| crystal | space group | method | calculated band gap [eV] | measured |
|---|---|---|---|---|
| LiCaP | P63/mmc | r²SCANh | 2.05 | - |
| Ga4B6O15 | R3 | DD-r²SCANH with spin-orbit coupling | 8.83 | - |
| monoclinic Li2CO3 | - | PBE | 5.13 | optical gap = 7.5 eV (roughly, between 7.1 and 7.6 eV by the onset's assumed shape, at 295 K, by reflection electron energy loss spectroscopy) |
| NbTe2Cl5 | P-1 | r²SCAN+rVV10 | 0.00 | - |